According to PET-OMat-S (machine-learned potential), cobalt oxide (Co5O8) (#216) (remark: without LO-TO splitting) has a highest Γ-point phonon frequency of 600 cm-1.
At the PBEsol level, PtSSb (#198) shows an electronic density of states near the Fermi level (within about 0.4 eV) of 0.423 states/eV per atom.
At the rMS-RPBEl level, Ru2AgCu3 (Amm2) (+1.5% uniaxial strain along [001]) shows an electronic density of states near the Fermi level (within about 0.2 eV) of 1.123 states/eV per atom.
At the LDA level, TiCoNiZn intermetallic (#216) shows a cell volume per atom of 11.5 A^3/atom.
According to HISS, C10H6O6 (#15) (at 1 GPa) has a calculated bandgap of 3.44 eV.
At the HSE06 level, Li2S6Sc2Si (#9) shows an average distance from the Sc site to its 4 nearest neighbors of 2.514 Å.
At the HSE06 level, barium cobalt gold nitride (Ba2CoAuN2) (#47) (keeping the Ba2CoCuN2 lattice) shows an electronic density of states near the Fermi level (within about 0.4 eV) of 0.118 states/eV per atom, a spin polarisation in the vicinity of the Fermi level of -30.70 % and a maximum site-projected spin moment of 1.778 μ_B.
When C18H4F4N4S4 (P-1) is measured, the volume is 12.15 Å³/atom (93 K, diffraction). According to rVV10, C18H4F4N4S4 (#2) has a cell volume per atom of 12.0 A^3/atom.